First-principles data

In experiments on Mn1 Pd2 Sn1 (Fm-3m), the ordered moment is 4.23 μB (for Mn, magnetic and neutron diffraction study). With rev-vdW-DF2, we obtain for Mn1 Pd2 Sn1 (Fm-3m) a spin moment of Mn of 3.90 μB.
Experimentally, Mn2VGa (Fm-3m) has an ordered moment of -1.28 μB (for Mn, 295 K, neutron diffraction at room temperature) and an ordered moment of 0.7 μB (for V, with roughly 8% anti-site disorder, at 6 K, by neutron diffraction). With rev-vdW-DF2, we obtain for Heusler Mn2VGa a spin moment of Mn of 1.33 μB and a spin moment of V of 0.68 μB.
With PBE+U, we obtain for K2Mn(SO4)2·2H2O (P-1) a spin moment of Mn of 4.30 μB.
In the lab, MnV2O4 (Fd-3m) shows an ordered moment of 4.2 μB (for Mn, roughly, at 5 K, by neutron diffraction, on a powder) and an ordered moment of 1.3 μB (for V, roughly, at 5 K, by neutron diffraction, on a powder). With SCAN, we obtain for spinel MnV2O4 a spin moment of Mn of 3.88 μB and a spin moment of V of 1.53 μB.
With r²SCAN+rVV10, we obtain for Cu2 In1 Mn1 (Fm-3m) a spin moment of Mn of 3.95 μB.
Calculations on scacchite (manganese(II) chloride) (R-3m) with revTPSS yield a spin moment of Mn of 4.38 μB.
With revTPSS, we obtain for Mn1 O4 Pb2 (P-421c) a spin moment of Mn of 2.35 μB.
When BiMnO3 (monoclinic perovskite, C2) is measured, the ordered moment is 3.2 μB (for Mn, 20 K, neutron powder diffraction). With r²SCAN+D4, we obtain for monoclinic bismuth manganite (C2/c) a spin moment of Mn of 3.80 μB.
Experimentally, KMnF3 (Pm-3m) has an ordered moment of 5.1 μB (perovskite, for Mn, neutron diffraction). With MS2, we obtain for cubic potassium manganese fluoride a spin moment of Mn of 4.16 μB.
Experimentally, MnWO4 (P2/c) has an ordered moment of 4.42 μB (for Mn). Calculations on MnWO4 (P2/c) with r²SCAN+U yield a spin moment of Mn of 4.18 μB.
When Ba1 Mn2 Sb2 (I4/mmm) is measured, the ordered moment is 3.83 μB (for Mn, at 6 K, by neutron diffraction, on a single crystal). Calculations on Ba1 Mn2 Sb2 (I4/mmm) with BLYP yield a spin moment of Mn of 3.76 μB.
In the lab, TlMnCl3 (phase not stated) shows an ordered moment of 4.7 μB (for Mn, 77 K). With rVV10, we obtain for cubic perovskite thallium manganese chloride (Pm-3m) a spin moment of Mn of 4.20 μB.
With B3LYP, we obtain for tetragonal dimanganese boride a spin moment of Mn of 3.40 μB and a spin moment of B of 0.38 μB.
In the lab, MnCr2S4 (Fd-3m) shows an ordered moment of 4.7 μB (for Mn, at 4.2 K, by neutron diffraction) and an ordered moment of 3 μB (powder, for Cr, 4.2 K, neutron diffraction). With r²SCAN+rVV10, we obtain for thiospinel manganese thiochromite a spin moment of Mn of 4.11 μB and a spin moment of Cr of 2.77 μB.
In experiments on Mn2VAl (Fm-3m), the ordered moment is 1.5 μB (L21, for Mn, 298 K, neutron powder diffraction) and the ordered moment is 0.9 μB (for V, by neutron diffraction). Calculations on Heusler Mn2VAl (Fm-3m) with DFT (LDA) yield a spin moment of Mn of 1.14 μB and a spin moment of V of 0.44 μB.
With vdW-DF3-opt2, we obtain for Mn7SiO12 (I41/acd) a spin moment of Mn of 3.85 μB.